RuRhGa$_2$ (space group Fm$\bar{3}$m, No. 225), with the lattice vectors of RuCoGa$_2$
functional: PET-OMAD-S (machine-learned potential)
Voigt–Reuss–Hill shear modulus: 123.3 GPa
Hill-averaged Young's modulus: 323.4 GPa
single-crystal elastic constant C11: 429.9 GPa
single-crystal elastic constant C12: 213.1 GPa
single-crystal elastic constant C44: 134.4 GPa
VRH Poisson's ratio: 0.311

magnesiochromite (magnesium chromite), at 5 GPa
functional: r²SCAN+rVV10
cell volume per atom: 10.1 Å3/atom
experimental value: MgCr2O4 (Fd-3m) at ambient pressure: volume = 10.33 Å³/atom (diffraction)

ScAlN$_2$ (space group R3m, No. 160), +0.75% (10$\bar{1}$0) biaxial strain
functional: GGA-PBEsol
cell volume per atom: 12.4 Å3/atom

MnFeCo$_6$ (space group P4/mmm, No. 123)
functional: optB86b-vdW
cell volume per atom: 10.5 Å3/atom